Simulation summary

r2SCAN predicts that Ba3FeNb2O9 in P-3m1 has a volume of 13.7 Å³/atom. PBEsol gives Ni2Ge in P63/mmc a volume of 11.4 Å³/atom. PBEsol gives ScRhSnAl4 in P4/mmm a volume of 17.6 Å³/atom. PBEsol+SOC gives Ta4Pt5Pd in P4/mmm a volume of 15.7 Å³/atom. EAM (force field) gives Fe2Pt3Pd7 in C2/m a volume of 14.1 Å³/atom. PET-OMat-S (machine-learned potential) predicts that IrPt2PdSi4 in Pm has a volume of 15.0 Å³/atom. PBEsol gives Al4Co5 in I4/mmm a volume of 11.6 Å³/atom. vdW-DF gives delafossite LaCuO2 in R-3m (ε_biax = -3% in the (11-20) plane) a volume of 18.6 Å³/atom. In experiments on unstrained LaCuO2 (R-3m), the volume is 18.10 Å³/atom (diffraction). PBEsol gives Y2ZnHfO6 in C2/m a volume of 12.4 Å³/atom. WC gives Ti2Fe3Al in P4/mmm (+2% uniaxial strain along [001]) a volume of 12.3 Å³/atom. SCC-DFTB (tight binding) gives bcc Ag (at 5 GPa) a volume of 18.5 Å³/atom. Measurements on Ag (Fm-3m) at ambient pressure find a volume of 17.06 Å³/atom (diffraction). PBEsol gives PdCu4 in Immm a volume of 12.0 Å³/atom. Experiment gives PdCu4 (P42/m) a volume of 12.44 Å³/atom (diffraction).